First-principles data

PBEsol gives zinc-blende ZnO an average volume per atom of 11.8 Å^3/atom. In the lab, ZnO (P63mc) shows a volume of 11.90 Å³/atom (293 K, diffraction).
PET-OMAD-S (machine-learned potential) gives calcium cadmium phosphide (CaCd₂P₂) [#164] an average volume per atom of 21.6 Å^3/atom. Measurements on CaCd2P2 (P-3m1) find a volume of 22.28 Å³/atom (diffraction).
MACE-MPA-0+D3(BJ) (machine-learned potential) predicts that barium silver tin selenide (BaAg₂SnSe₄) [#23] (-1.5% strain applied along the [001] axis) has an average volume per atom of 26.9 Å^3/atom. As measured, unstrained BaAg2SnSe4 (I222) has a volume of 27.81 Å³/atom (298 K, diffraction).
r2SCAN predicts that ordered Zn₀.₂₅Cd₀.₇₅O [#215] has an average volume per atom of 15.2 Å^3/atom.
PET-MAD-S 1.6+D3(BJ) (machine-learned potential) predicts that Hg₃AsSe₄I [#186] (pressure: 4.5 GPa) has an average volume per atom of 25.4 Å^3/atom.
PBEsol predicts that Nb3MoO8 [C222] (-1.5% uniaxial strain along [001]) has an average volume per atom of 11.4 Å^3/atom.
PBEsol predicts that orthorhombic BaPbO₃ (Imma input geometry) has an average volume per atom of 15.6 Å^3/atom. In experiments on it, the volume is 15.44 Å³/atom (diffraction).
rigid-ion Morse (force field) predicts that ilmenite-type MgGeO₃ [#148] has an average volume per atom of 9.9 Å^3/atom. Experiment gives it a volume of 9.67 Å³/atom (diffraction).
PET-MAD-S 1.6 (machine-learned potential) gives Mg₅In₂ intermetallic [#12] (remark: doubtful) an average volume per atom of 22.9 Å^3/atom.
MACE-MPA-0 (machine-learned potential) predicts that Hf₂AuAl₃ intermetallic [#166] (biaxially strained by -1.2% in the (112̄0) plane) has an average volume per atom of 17.2 Å^3/atom.
MACE-MPA-0 (machine-learned potential) predicts that iron chromium oxide (FeCr₂O₄) [#227] has an average volume per atom of 11.1 Å^3/atom. Measurements on it find a volume of 10.50 Å³/atom (diffraction).
PBE gives MgZnCu intermetallic [#74] (+1.2% strain applied along the [100] axis) an average volume per atom of 15.5 Å^3/atom.
PBEsol gives cubic HgTe [#216] (pressure: 4 GPa) an average volume per atom of 32.2 Å^3/atom. In the lab, HgTe (F-43m) at ambient pressure shows a volume of 33.85 Å³/atom (diffraction).
PBE gives Ag3PO4 [C2/c] (-1% biaxial strain in the (010) plane) an average volume per atom of 14.4 Å^3/atom. In experiments on unstrained Ag3PO4 (P-43n), the volume is 13.68 Å³/atom (diffraction).
SevenNet-0 (machine-learned potential) gives CoCuAl₂ intermetallic [#123] (-1.5% strain applied along the [100] axis) an average volume per atom of 12.6 Å^3/atom.
r2SCAN gives TaNbCN [#160] an average volume per atom of 11.0 Å^3/atom.
PBE+D3(BJ) predicts that zirconium telluride (ZrTe₂) [#164] has an average volume per atom of 28.4 Å^3/atom.
Vashishta (force field) gives wurtzite SiC (-0.5% strain applied along the [0001] axis) an average volume per atom of 10.1 Å^3/atom. Experiment gives unstrained SiC (P63mc) a volume of 10.34 Å³/atom (diffraction).
PBEsol predicts that Ge₂InSbTe₅ [#8] has an average volume per atom of 29.3 Å^3/atom.
r2SCAN gives ordered ScIn₀.₅Ga₀.₅Se₃ [#146] (biaxially strained by +1% in the (0001) plane) an average volume per atom of 24.4 Å^3/atom.
MACE-MPA-0+D3(BJ) (machine-learned potential) predicts that WMoSe4 [Pmmn] (+0.5% uniaxial strain along [010]) has an average volume per atom of 20.7 Å^3/atom.
PBE gives Cd₅Sn intermetallic [#155] an average volume per atom of 23.7 Å^3/atom.
r2SCAN gives Te-I (biaxially strained by +1% in the (0001) plane) an average volume per atom of 36.5 Å^3/atom. In experiments on unstrained Te (P3121), the volume is 34.00 Å³/atom (diffraction).
PBE gives rhombohedral BiFeO₃ [#161] (remark: not the ground state) an average volume per atom of 12.4 Å^3/atom. In experiments on it, the volume is 12.48 Å³/atom (diffraction).